Calculated properties

GGA-PBEsol run on Cd3S3SeZn (space group P1, No. 1), P1 ordered phase, 42% dissimilar pairs finished: E_f = -0.63 eV per atom
HSE06 run on Al2O3 (space group R-3), +1% uniaxial strain along [0001] finished: computed minimum direct band gap = 7.711 eV [lab value: unstrained Al2O3 (corundum (alpha), R-3c): optical gap = 8.8 eV (300 K, optical spectroscopy)]
GLLB-SC run on AgAlCl6K2 (space group Fm-3m, No. 225), -0.8% isotropic strain within the (001) plane finished: electron effective mass = 0.35 mₑ
r²SCAN run on rock-salt lanthanum antimonide, +1.5% biaxial strain in (001), no Poisson relaxation finished: minimum optical phonon frequency ω_min at the Γ point (imaginary modes negative) = 104.4 cm-1
GGA-PBEsol run on C2N3Ti5 (space group R-3m, No. 166), +1% isotropic strain within the (0001) plane finished: density of electronic states g(E) within roughly 0.2 eV on either side of the Fermi level = 0.292 states/eV per atom, strain energy Es = 3.502 meV/atom, average in-plane stress (σxx + σyy)/2 (tensile > 0) = 5.960 GPa
MACE-MPA-0 (machine-learned potential) run on BaO9Sr2Zr3 (space group P4/mmm, No. 123) finished: mean atomic volume = 15.0 Å3/atom
r²SCAN run on RuAlN (space group P4/nmm) (remark: doubtful: it includes the strain energy of another functional's geometry) finished: E_f = 0.27 eV per atom
r²SCAN run on sodium chromite (space group C2/m, No. 12), shear strain of +1.12% between the [010] and [001] directions finished: net magnetization = 0.00 μB per atom
GGA-PBE run on Cr3PdSi6 (space group C2/m, No. 12) finished: mean atomic volume = 14.5 Å3/atom
GGA-PBE run on IrPtRu2Si4 (space group Pm, No. 6) finished: average distance from the Ir site to its 6 nearest neighbors = 2.472 Å
GGA-PBEsol run on monoclinic sodium hydroxide, +2% biaxial strain in (001), no Poisson relaxation finished: computed bandgap = 2.89 eV
r²SCAN+D3(BJ) run on MoNbSe3Te (space group P3m1, No. 156), -1% isotropic strain within the (0001) plane finished: a-axis length = 3.396 Å, lattice parameter c = 13.27 Å, ρ = 6.933 g cm⁻³, mean nearest-neighbor separation = 2.589 Å, minimum distance from Te to its nearest neighbors = 2.772 Å, maximum first-shell Te–neighbour separation r_max = 2.772 Å
GFN1-xTB (tight binding) run on Si5Sn (space group I-4m2, No. 119) finished: bulk modulus = 81 GPa
vdW-DF run on B2 CoHf (space group Pm-3m) (remark: not the ground state; doubtful: the cell isn't fully relaxed) finished: net magnetization = 0.43 μB per atom
GGA-PBE run on Al3Mg7Ni8 (space group C2/m, No. 12) finished: a-axis length = 8.647 Å, lattice constant b = 5.066 Å, lattice parameter c = 11.90 Å, β (conventional cell) = 91.80 degrees
LDA run on HfWN2 (space group P-6m2) (remark: doubtful: it includes the strain energy of another functional's geometry) finished: E_f = -1.53 eV per atom
WC run on Cs2PbSe3 (space group C2/m), at 3 GPa finished: mean atomic volume = 33.1 Å3/atom
GGA-PBE run on W2Co3Si (space group P63/mmc) finished: E_f = -0.29 eV per atom
r²SCAN run on Pt6GaPb (space group P4/mmm), +1% biaxial strain in the (100) plane finished: lattice parameter c = 8.104 Å, ρ = 18.53 g cm⁻³, mean nearest-neighbor separation = 2.753 Å, minimum distance from Pb to its nearest neighbors = 2.829 Å, maximum first-shell Pb–neighbour separation r_max = 2.956 Å, out-of-plane strain normal to (100) = -1.323 %
PET-MAD-S 1.6 (machine-learned potential) run on ordered Zr1.5Ti0.5N (space group Pm, No. 6), -1.2% isotropic strain within the (010) plane finished: mean atomic volume = 14.9 Å3/atom
MACE-MPA-0 (machine-learned potential) run on ilmenite-type ZnTiO3 (space group R-3), +2.4% biaxial strain in the (11-20) plane, other dimensions held finished: strain energy Es = 13.68 meV/atom, average in-plane stress (σxx + σyy)/2 (tensile > 0) = 8.034 GPa
PET-OMat-S (machine-learned potential) run on Ga10Pt2ScY (space group Pmmm, No. 47) finished: E_f = -0.54 eV per atom
GGA-PBE run on BeCd2ZnSe4 (space group Pm), +0.75% biaxial strain in the (100) plane finished: maximum first-shell Cd–neighbour separation r_max = 2.654 Å, out-of-plane strain normal to (100) = -0.449 %
GGA-PBE run on ordered Ga0.5Al0.5 (space group P-3m1, No. 164), +1.2% isotropic strain within the (0001) plane finished: mean atomic volume = 18.0 Å3/atom
MACE-MPA-0 (machine-learned potential) run on Ba3TaHf2O9 (space group P4/mmm) finished: bulk modulus = 159 GPa
GGA-PBEsol run on ordered Sn0.25Si0.75O2 (space group P-4m2, No. 115) finished: mean atomic volume = 19.5 Å3/atom
WC run on CoZn (space group P6/mmm, No. 191), ferromagnetic finished: density of electronic states g(E) within roughly 0.4 eV on either side of the Fermi level = 0.793 states/eV per atom, spin polarisation in the vicinity of the Fermi level = -46.09 %, maximum local spin moment = 1.365 Bohr magnetons
r²SCAN run on BC2Nb (space group R3m, No. 160), at the lattice parameters of BVC2 finished: density of electronic states g(E) within roughly 0.2 eV on either side of the Fermi level = 0.088 states/eV per atom
WC run on ordered PtGe0.25Si0.75 (space group Pm, No. 6), -1.6% uniaxial deformation along [010] finished: density of electronic states g(E) within roughly 0.2 eV on either side of the Fermi level = 0.248 states/eV per atom
PBE+D3(BJ) run on 3R-molybdenum diselenide, +2% biaxial strain in (0001), no Poisson relaxation finished: mean nearest-neighbor separation = 2.543 Å, minimum distance from Mo to its nearest neighbors = 2.543 Å, maximum first-shell Mo–neighbour separation r_max = 2.544 Å
r²SCAN run on ordered Hf0.5Ti0.5O2 (space group P2_1, No. 4) finished: a-axis length = 4.957 Å, lattice constant b = 5.032 Å, lattice parameter c = 5.134 Å, ρ = 7.635 g cm⁻³, mean nearest-neighbor separation = 1.989 Å, β (conventional cell) = 99.43 degrees [lab value: Hf0.5Ti0.5O2 (Pbcn): density = 7.21 g/cm³]
HSE06@PBE run on Cl3Cs2Rb (space group I4/mmm, No. 139) finished: computed minimum direct band gap = 6.063 eV